{"formula": "(100)-oriented LaIrSn3 surface", "sg": "I4mm", "case": "7.1 Å thick", "xc": "GGA-PBEsol", "E_vac − EF [eV]": 4.16}
{"formula": "Al5Se8", "sg": "F-43m", "case": "(001) surface, 5.2 Å film", "xc": "HISS", "theoretical energy band gap [eV]": 0.00}
{"formula": "Cu8Sn", "sg": "I4/mmm", "case": "(001) surface, 7.4 Å film", "xc": "EV93", "remark": "doubtful: the k-mesh, or the interpolation on it, may be too coarse", "E_vac − EF [eV]": 3.91}
{"formula": "Ti6Ga2N", "sg": "P4/mmm", "case": "neutral Ga-on-Ti antisite (14-fold site), 36-atom cell", "xc": "HISS", "density of states within about 0.4 eV of the Fermi energy [states/eV per atom]": 0.633}
{"formula": "Cd7S2Te5", "sg": "R3m", "case": "copper incorporated on the cadmium sublattice (Cu_Cd) (site 6 of 7), on 1 of 21 sublattice sites", "xc": "r2SCAN meta-GGA", "remark": "doubtful: the moment doesn't fit the electron count, so bands are partly filled on this k-mesh", "total magnetization of the cell [μ_B]": 0.529, "largest local magnetic moment (spin contribution) [μ_B]": 0.124}
{"formula": "CaGa2B2O7", "sg": "R-3c", "xc": "r2SCAN meta-GGA", "ΔHf [eV/atom]": -2.56}
{"formula": "Sr6HfO8", "sg": "Fm-3m", "xc": "r2SCAN meta-GGA", "G_VRH [GPa]": 59.56, "Hill Young's modulus EH [GPa]": 147.6, "elastic modulus C11 [GPa]": 179.3, "elastic modulus C12 [GPa]": 51.92, "elastic modulus C44 [GPa]": 56.96, "ν_VRH": 0.239}
{"formula": "(100)-oriented CsRbTlSb surface", "sg": "Imm2", "case": "4.6 Å thick", "xc": "MS-B86bl", "remark": "doubtful: it includes the strain energy of another functional's geometry", "surface energy per unit area [J/m2]": 0.14}
{"formula": "Mg2Rh", "sg": "I4/mcm", "case": "cadmium incorporated on the magnesium sublattice (Cd_Mg), on 1 of 16 sublattice sites", "xc": "HSE06 hybrid DFT", "density of states within about 0.4 eV of the Fermi energy [states/eV per atom]": 0.266}
{"formula": "ZrCu2Ga", "sg": "P63/mmc", "xc": "SG4", "remark": "doubtful: it includes the strain energy of another functional's geometry", "ΔHf [eV/atom]": -0.37}
{"formula": "L12 AuCu3", "sg": "Pm-3m", "case": "Rh substituting for Cu, 4.17% Rh", "xc": "r2SCAN meta-GGA", "unit-cell parameter a [Å]": 3.743, "doped-site bond distance d_avg, averaged over the 12 nearest neighbours [Å]": 2.666, "relative change in volume per atom [%]": 0.648}
{"formula": "(110)-oriented Mn2FeAl3 surface", "sg": "P4/mmm", "case": "4.0 Å thick", "xc": "GGA-PBEsol", "theoretical energy band gap [eV]": 0.00}
{"formula": "SnGe6Si", "sg": "Cm", "xc": "DFT-LDA", "theoretical energy gap between occupied and unoccupied states [eV]": 0.000}
{"formula": "Ta2Nb4CN5", "sg": "P-6m2", "case": "phosphorus incorporated on the nitrogen sublattice (P_N) (site 1 of 3), on 1 of 20 sublattice sites", "xc": "MACE-MPA-0 (machine-learned potential)", "ΔE_sub [eV]": 2.52}
{"formula": "Rb4PtAs2", "sg": "R-3m", "case": "phosphorus incorporated on the arsenic sublattice (P_As), on 1 of 8 sublattice sites", "xc": "HSE06 hybrid DFT", "density of states within about 0.4 eV of the Fermi energy [states/eV per atom]": 0.637}
{"formula": "PdPS", "sg": "P213", "case": "neutral interstitial phosphorus (P_i), 24-atom cell, chemical potentials of the pure elements", "xc": "DFT-LDA", "remark": "doubtful: it includes the strain energy of another functional's geometry", "defect formation enthalpy ΔHf [eV]": 1.97}
{"formula": "HfPt4In", "sg": "P21/m", "case": "neutral antisite indium on the hafnium sublattice (In_Hf), calculated in a cell of 24 atoms", "xc": "r2SCAN meta-GGA", "density of states within about 0.4 eV of the Fermi energy [states/eV per atom]": 0.416}
{"formula": "(0001)-oriented hexagonal LaBr3 surface", "case": "15.6 Å thick", "experiment": "bulk LaBr3 (P63/m): optical gap 5.4 eV (10 K, synchrotron luminescence excitation spectra)", "xc": "HSE06 hybrid DFT", "theoretical energy band gap [eV]": 4.62}
{"formula": "Cs2PdBi2", "sg": "Cmcm", "xc": "HSE12", "theoretical minimum vertical band gap [eV]": 1.462}
{"formula": "Al6AsSb5", "sg": "Pmm2", "xc": "HSE06 hybrid DFT", "theoretical largest eigenvalue gap in the neighborhood of the Fermi level [eV]": 1.471, "theoretical energy gap between occupied and unoccupied states [eV]": 1.471}
{"formula": "WMoAl2", "sg": "P4mm", "case": "neutral antisite tungsten on the molybdenum sublattice (W_Mo), calculated in a cell of 32 atoms", "xc": "DFT-LDA", "density of states within about 0.4 eV of the Fermi energy [states/eV per atom]": 0.533}
{"formula": "mcbirneyite (Cu3V2O8)", "case": "tin incorporated on the vanadium sublattice (Sn_V), on 1 of 4 sublattice sites", "xc": "HSE06 hybrid DFT", "theoretical energy gap between occupied and unoccupied states [eV]": 1.361, "total magnetization of the cell [μ_B]": 5, "largest local magnetic moment (spin contribution) [μ_B]": 0.754}
{"formula": "Ni3CuAl2", "sg": "P4/mmm", "case": "(110) surface, 6.1 Å film", "xc": "HISS", "remark": "doubtful: it includes the strain energy of another functional's geometry", "surface energy per unit area [J/m2]": 1.75}
{"formula": "Sc2ZnO4", "sg": "Fd-3m", "case": "indium incorporated on the zinc sublattice (In_Zn), on 1 of 4 sublattice sites", "xc": "SevenNet-0 (machine-learned potential)", "ΔE_sub [eV]": 0.57}
{"formula": "NaAlSe2", "sg": "I-42d", "case": "neutral antisite aluminum on the sodium sublattice (Al_Na), 32-atom cell, chemical potentials of the pure elements", "xc": "HSE06 hybrid DFT", "defect formation enthalpy ΔHf [eV]": 3.13}
{"formula": "(001)-oriented Ag3Al surface", "sg": "C2/c", "case": "7.0 Å thick", "xc": "DFT-LDA", "remark": "doubtful", "density of states within about 0.2 eV of the Fermi energy [states/eV per atom]": 0.427}
{"formula": "Si-III", "case": "rhodium substitutional (Rh_Si), on 1 of 64 sublattice sites", "xc": "SevenNet-l3i5 (machine-learned potential)", "ΔE_sub [eV]": -1.29}
{"formula": "(001)-oriented NaReF6 surface", "sg": "Fm-3m", "case": "8.4 Å thick", "xc": "DFT-LDA", "density of states within about 0.2 eV of the Fermi energy [states/eV per atom]": 0.929, "spin polarisation in the vicinity of the Fermi level [%]": 100, "largest local magnetic moment (spin contribution) [μ_B]": 1.431}
{"formula": "(10-10)-oriented Ti2Mn3Si surface", "sg": "P63/mmc", "case": "4.1 Å thick", "xc": "r2SCAN meta-GGA", "remark": "doubtful", "density of states within about 0.2 eV of the Fermi energy [states/eV per atom]": 0.708, "spin polarisation in the vicinity of the Fermi level [%]": -27.56, "largest local magnetic moment (spin contribution) [μ_B]": 3.817}
{"formula": "(10-10)-oriented WMoRu6 surface", "sg": "P-3m1", "case": "9.4 Å thick", "xc": "HSE06 hybrid DFT", "density of states within about 0.2 eV of the Fermi energy [states/eV per atom]": 0.588}
{"formula": "CaY4Rh5", "sg": "P4/mmm", "case": "(110) surface, 4.8 Å film", "xc": "HSE06 hybrid DFT", "E_vac − EF [eV]": 3.23}
{"formula": "Co2Zr3Si4", "sg": "C2/m", "xc": "optB88-vdW", "density of states within about 0.4 eV of the Fermi energy [states/eV per atom]": 0.611}